At the PBEsol level, a sheet of InGaSe2 (+4% biaxial strain in its plane) shows a wavenumber of the lowest-lying optical phonon at the Brillouin zone centre (negative if imaginary) of 44.04 cm⁻¹. At the AM05 level, PbFCl-type LaOCl (-3% (001) biaxial strain) shows a total energy per atom referenced to zero strain of 15.31 meV per atom and an average of the two in-plane principal stresses (tension taken as positive) of -4.394 GPa. According to LDA, Cd₃SeTe₂ in #119 has a calculated band gap of 0.55 eV. At the optB88-vdW level, a 2D sheet of SnPtSe₄ (both in-plane lattice constants changed by +0.75%) shows an E_vac − E_VBM of 5.74 eV. At the r2SCAN level, Sc₃La in #225 shows a formation energy of 0.07 eV per atom. At the PET-OMAD-S (machine-learned potential) level, In₂PBi in #160 shows an atomic volume of 31.1 Å³ per atom. According to PBE, B2 RuAl in #221 has an atomic volume of 13.6 Å³ per atom. Experiment gives it a volume of 13.39 Å³/atom (diffraction). According to LDA (VWN), PdNi in #187 has a DOS within ~0.2 eV of E_F of 1.951 states/eV per atom, an avg. Fermi velocity v_F of 2.033 10⁵ m/s, a spin polarisation of the electronic states near the Fermi level of -80.76 % and a max. atomic spin moment m_s of 0.809 μB. At the GFN1-xTB (tight binding) level, a sheet of Mo2SSe3 (-1% uniaxial strain in its plane, at right angles to a shortest lattice vector) shows a total energy per atom referenced to zero strain of 0.773 meV per atom and a 2D uniaxial stress σ (positive in tension) of -0.781 N/m. At the PBEsol level, InBSb2 in P-4m2 (+2% biaxial strain in the (100) plane) shows an atomic volume of 25.9 Å³ per atom. At the EAM (force field) level, Al₂Cu in #164 (under uniaxial strain of +1.5% in the [11̄00] direction) (remark: doubtful: it relaxed to a cell whose proportions differ from the given one's by over 8%; without LO-TO splitting) shows a top zone-centre optical mode of 328 cm⁻¹. According to r2SCAN+D3(BJ), ordered Hf₀.₅Zr₀.₂₅Ti₀.₂₅O₂ in #21 (biaxially strained by +3.6% in the (001) plane, cell otherwise fixed) has a total energy per atom referenced to zero strain of 40.92 meV per atom and an average of the two in-plane principal stresses (tension taken as positive) of 12.77 GPa. According to PBEsol, Ru₃Ir₂Co in #164 (under uniaxial strain of +1.5% in the [0001] direction, other dimensions fixed) has a net magnetization of 0.22 μB per atom. According to PBE0@PBE, Pt₃Ta₂Se₈ in #55 has a calculated band gap of 1.93 eV. According to LDA, Si₂CGe in #115 has a DOS within ~0.2 eV of E_F of 0.222 states/eV per atom, an avg. Fermi velocity v_F of 5.223 10⁵ m/s, a c11 of 135.4 GPa, a c12 of 137.4 GPa, a c13 of 98.01 GPa and a c33 of 229.7 GPa. At the PBE level, BaSrVSnO₆ in #156 shows an atomic volume of 15.7 Å³ per atom.